First-principles data

Formula & Space group & System & Method & Remark & Highest optical phonon frequency at Γ [cm^-1] & measured \\
\hline
4H-carbon & - & - & r2SCAN & without LO-TO splitting & 1336 & C (diamond, Fd-3m): highest zone-centre phonon 1332 cm⁻¹ (single crystal, Raman) \\
TiSnS4 & P-3m1 & - & PBE+D3(BJ) & without LO-TO splitting & 371 & - \\
Pb7S5Te2 & C2/m & - & PBEsol & without LO-TO splitting & 212 & - \\
cubic perovskite yttrium monoaluminate & - & - & PBE & without LO-TO splitting & 759 & - \\
BaI2 & P-62m & - & PBE+D3(BJ) & without LO-TO splitting & 110 & - \\
trigonal potassium sodium chloride (K$_{2}$NaCl$_{3}$) & P$\bar{3}$m1 & +0.75% biaxial strain in the (0001) plane & PBEsol & without LO-TO splitting & 201 & - \\
SnWO5 & Pm & - & PET-OMAD-S+D3(BJ) (machine-learned potential) & without LO-TO splitting & 882 & - \\
ZrNbN2 & P4/mmm & - & MACE-MPA-0 (machine-learned potential) & without LO-TO splitting & 425 & - \\
monoclinic Mo-Ag compound Mo$_{7}$Ag & C2/m & - & PET-OMat-S (machine-learned potential) & without LO-TO splitting & 270 & - \\
hexagonal tungsten molybdenum sulfide (WMoS$_{4}$) & P$\bar{6}$m2 & -1% biaxial strain in the (0001) plane & PBE+D3(BJ) & without LO-TO splitting & 471 & - \\
cubic caesium silver bismuth chloride & - & - & optB88-vdW & without LO-TO splitting & 269 & highest zone-centre phonon 280 cm⁻¹ (single crystal, Raman spectroscopy at 532 nm) \\
hexagonal Th-Au compound ThAu$_{2}$ & P6/mmm & at 4.5 GPa & r2SCAN & without LO-TO splitting & 152 & - \\
trigonal InBSb$_{2}$ & P3m1 & - & PBEsol & without LO-TO splitting & 509 & - \\
MoSe2 & - & sheet, +0.5% uniaxial strain along a shortest lattice vector & PET-MAD-S 1.6 (machine-learned potential) & without LO-TO splitting & 350 & - \\
tetragonal platinum indium arsenide (Pt$_{6}$InAs) & P4/mmm & - & PET-MAD-S 1.6 (machine-learned potential) & without LO-TO splitting & 174 & - \\
tetragonal Ag-Hg compound Ag$_{2}$Hg & I4/mmm & - & PET-OMAD-S (machine-learned potential) & without LO-TO splitting & 145 & - \\